With GGA-PBEsol, we obtain for alpha-Zr2N2S (+2% biaxial strain in the (0001) plane) a speed of sound (longitudinal, polycrystalline) of 6.827 km/s, a shear sound speed (polycrystalline) of 3.815 km/s and a Debye temperature from elastic wave velocities of 517.5 K.
With PET-OMAD-S (machine-learned potential), we obtain for Pb3CdS4 (R-3m, #166) a cell volume per atom of 24.1 Å^3/atom.
With GGA-PBEsol, we obtain for AgBiTe2 (R-3m, #166) a formation enthalpy of -0.14 eV per atom.
With GGA-PBE, we obtain for CsCl-type PdCa (Pm-3m, #221) a cell volume per atom of 22.1 Å^3/atom.
With GW (G₀W₀@PBE), we obtain for C (Fd-3m, #227) (+1.6% uniaxial strain along [001], other dimensions held) a computed energy gap of 5.25 eV. In the lab, unstrained C (diamond II, Fd-3m) shows a band gap of 5.47 eV.
With PET-OMAD-S (machine-learned potential), we obtain for NbSiC2 (P-4m2, #115) a cell volume per atom of 12.2 Å^3/atom.
With PBE+D3, we obtain for Cu (Fm-3m) a DOS near EF (about ±0.2 eV) of 0.294 states/eV per atom, a ⟨vF⟩ of 11.06 10⁵ m/s, a direction-averaged ωp of 9.154 eV and an orientationally averaged ρλ figure of merit of 6.530 10⁻¹⁶ Ω m². When it is measured, the plasma energy is 8.8 eV (Drude fit to optical data).
With PBE+D3(BJ), we obtain for AgAlSi (P4/nmm, #129) a bulk modulus K of 86 GPa.